Ti8PbSi3N4 [R-3m]
functional: r2SCAN
volumetric mass density: 5.757 g/cm^3
average nearest-neighbor distance: 2.246 Å
a: 6.061 Å
c: 19.87 Å
average distance between Pb and its 12 nearest neighbours: 2.928 Å
average distance between Si and its 12 nearest neighbours: 2.907 Å

AuSn4Sb [C2/c], (001) surface, 11.8 Å film
functional: PBEsol
E_vac − E_F: 4.18 eV

VMgO₃ [Cmcm, No. 63], Au substituting for vanadium, dopant: Au, 16.7%
functional: r2SCAN+rVV10
total magnetic moment per cell: 2 Bohr magnetons
largest single-site spin moment (m_max): 0.753 Bohr magnetons

MoNb₂ZrS₈ [P3m1, No. 156], neutral Mo-on-Nb antisite (site 2 of 2), supercell of 36 atoms
functional: r2SCAN+rVV10
spin polarisation of the electronic states near the Fermi level: -17.69 %

Ga₄Ir₂Sc [R3̄m, No. 166]
functional: r2SCAN
a: 4.320 Å
c: 20.82 Å

(112̄0)-oriented PbMgF₆ surface [R3̄, No. 148], 5.3-Å-thick slab
functional: r2SCAN
ionization energy: 9.81 eV

stannite CdCu₂SiTe₄, Bi substituting for Cd, substituted fraction x = 1/4
functional: r2SCAN
remark: doubtful
total magnetic moment per cell: 0.255 Bohr magnetons
largest single-site spin moment (m_max): 0.077 Bohr magnetons

InLaO₃ [P6₃/mmc, No. 194]
functional: DD-r2SCANH
calculated maximum bandgap in the neighbourhood of the Fermi energy: 4.566 eV
calculated gap between the highest occupied and lowest unoccupied levels: 4.566 eV

TaRuRhGa [I-4m2], Ge substituting for Ga, 1 in 8
functional: HISS
density of states N(E) averaged over approximately E_F ± 0.4 eV: 0.213 states/eV per atom

(1 0 0)-oriented InPd₃ surface [Pmmn, No. 59], 6.9-Å-thick slab
functional: HSE06
density of states N(E) averaged over approximately E_F ± 0.2 eV: 0.316 states/eV per atom

Zn₃As₂O₈ [P1̄, No. 2]
functional: PBEsol
volume: 12.3 Å³/atom
experiment: Zn3As2O8 (P21/c): volume 11.87 Å³/atom (diffraction)

Sc3NiAl3Si2, (10-10) film, about 11 Å thick (on the ordered crystal's own axes)
functional: LDA
E_vac − E_F: 3.63 eV

(101̄1)-oriented Cu₂Co₃ surface [R3̄m, No. 166], 6.4-Å-thick slab
functional: MACE-MPA-0 (machine-learned potential)
surface energy γ: 2.03 J m⁻²

SnInAu₆Sc₈ [C2/m, No. 12]
functional: PBEsol
ΔE_f: -0.76 eV/atom

wadsleyite (Mg2SiO4) [Imma], Ga substituting for Si, 1 in 4
functional: r2SCAN-L
total magnetic moment per cell: 1 Bohr magnetons
largest single-site spin moment (m_max): 0.510 Bohr magnetons

(1 1 0)-oriented BiCa surface [P4/mmm, No. 123], 10.5-Å-thick slab
functional: WC
remark: doubtful: it includes the strain energy of another functional's geometry
surface energy γ: 0.48 J m⁻²